DFT results

formula & symmetry & system & functional & remark & result & measured \\
\hline
nickel niobate (NiNb$_2$O$_6$) & P4$_2$/mnm & - & HSE12 & - & calculated band gap 4.05 eV & NiNb2O6 (columbite-type orthorhombic, Pbcn): band gap = 2.2 eV \\
NaHgSe & C2/m & -1% uniaxial strain along [001] & MACE-MPA-0 (machine-learned potential) & - & energy relative to the unstrained cell 0.232 meV/atom; uniaxial stress, positive in tension -0.106 GPa & - \\
alpha-krypton difluoride & - & P = 2 GPa & SevenNet-l3i5+D3(BJ) (machine-learned potential) & without LO-TO splitting & top optical phonon 479 cm-1 & - \\
Co$_2$Ni$_9$As & P4/mmm & (001) in-plane biaxial strain of -2.4% & r2SCAN meta-GGA & - & density of states within about 0.4 eV of the Fermi level 0.936 states/eV per atom; spin polarisation near the Fermi level -65.18 %; largest spin moment on one atom 2.014 μB & - \\
Sr$_2$RhCdN & P4/mmm & ε_[001] = +1%, uniaxial & SevenNet-l3i5 (machine-learned potential) & - & volume 23.8 Å³/atom & - \\
C$_4$Cl$_3$CoO$_4$Ge & R3 & - & HSE06+D3 & - & lattice constant a 10.06 Å; lattice constant c 9.075 Å; density 2.193 g/cm³; mean distance to the nearest neighbour 1.501 Å & - \\
TiMnRh2 & P4/mmm & - & WC & not the ground state & orbital moment of the most magnetic element 0.030 μB & - \\
ZnMgAsO4F & C2/c & - & r2SCAN meta-GGA & - & volume 11.2 Å³/atom & - \\
NaScTi$_2$O$_6$ & R3 & - & HSE06 hybrid DFT & doubtful & hole mass (harmonic mean over directions) 2.556 m_e & - \\
Fe$_3$Al$_2$Sn & P-3m1 & - & r2SCAN meta-GGA & doubtful; without LO-TO splitting & top optical phonon 304 cm-1 & - \\
LiYbSe$_2$ & R-3m & - & DFT (PBEsol) & - & static permittivity 18.0 & - \\
Tl$_2$NbSCl$_5$ & I4mm & - & r2SCAN meta-GGA & - & volume 27.2 Å³/atom & - \\
TiBiO3 & Pm-3m & - & SevenNet-0 (machine-learned potential) & - & lowest optical phonon at the zone centre (negative if imaginary) -143.7 cm⁻¹ & - \\
Pd$_3$C & R-3c & - & r2SCAN meta-GGA & - & density of states within about 0.2 eV of the Fermi level 0.409 states/eV per atom & - \\
TaRuCu$_3$Pt & Cm & Cm-ordered, unlike-pair fraction 42% & PET-MAD-S 1.6 (machine-learned potential) & - & transverse speed of sound in a polycrystal 2.558 km/s; elastic Debye temperature 358.8 K & - \\
PbZn$_4$S$_5$ & I4/mmm & - & PET-OMat-S (machine-learned potential) & - & volume 19.2 Å³/atom & - \\
Co$_7$Cu & Fm-3m & keeping the Pd$_7$Cu lattice & BEEF-vdW & - & net moment 1.63 μB/atom & - \\
Na$_2$InBO$_4$ & I-4 & - & PBEsol+D3 & - & energy of formation -2.09 eV/atom & - \\
Ti$_2$Mo$_8$AlNi & P-1 & P = 6 GPa & HISS & - & density of states within about 0.4 eV of the Fermi level 0.643 states/eV per atom & - \\
Rb$_2$CdPbTe$_4$ & I-42m & - & GW (G0W0 from HSE06) & - & calculated band gap 1.04 eV & - \\
PtMo2Si2 & C2/m & - & r2SCAN meta-GGA & - & density of states within about 0.2 eV of the Fermi level 0.744 states/eV per atom & - \\
LaTaP$_2$ & R-3m & - & AM05 & - & elastic constant C13 97.30 GPa; elastic constant C33 200.4 GPa; elastic constant C44 110.2 GPa; Poisson's ratio (Hill average) 0.270; longitudinal speed of sound in a polycrystal 5.235 km/s; transverse speed of sound in a polycrystal 2.939 km/s & - \\
Co$_4$Al$_3$Ge & Pmmm & - & WC & - & volume 11.4 Å³/atom & - \\
Ga$_2$B$_4$N$_5$As & P3m1 & - & r2SCAN+rVV10 & - & density 4.307 g/cm³; mean distance to the nearest neighbour 1.799 Å; lattice constant a 2.653 Å; lattice constant c 20.72 Å; mean distance from the As site to its 3 nearest neighbours 2.024 Å & - \\
Rh$_4$AuSn$_3$ & P4/mmm & - & PET-OMat-S (machine-learned potential) & without LO-TO splitting & top optical phonon 200 cm-1 & - \\
MoOBr$_4$ & I4 & - & r2SCAN+rVV10 & - & energy of formation -1.14 eV/atom & - \\
sodium antimonate (NaSbO$_3$) & Cmcm & - & r2SCAN meta-GGA & - & longest distance from Sb to its first shell of neighbours 1.981 Å & - \\
La$_5$YAs$_6$ & C2/m & - & SevenNet-0 (machine-learned potential) & - & lowest optical phonon at the zone centre (negative if imaginary) 72.00 cm⁻¹ & - \\
Cd$_2$HgZnTe$_4$ & Cm & - & r2SCAN meta-GGA & - & energy of formation -0.46 eV/atom & - \\
Ti$_3$Pt & Pm-3m & - & SevenNet-l3i5 (machine-learned potential) & - & energy of formation -0.57 eV/atom & - \\
HfPo & P6$_3$/mmc & - & r2SCAN meta-GGA & without LO-TO splitting & top optical phonon 136 cm-1 & - \\
silicon (Si) & C2/m & - & DFT (PBEsol) & - & volume 20.8 Å³/atom & Si (Fd-3m): volume = 20.02 Å³/atom (298 K, diffraction) \\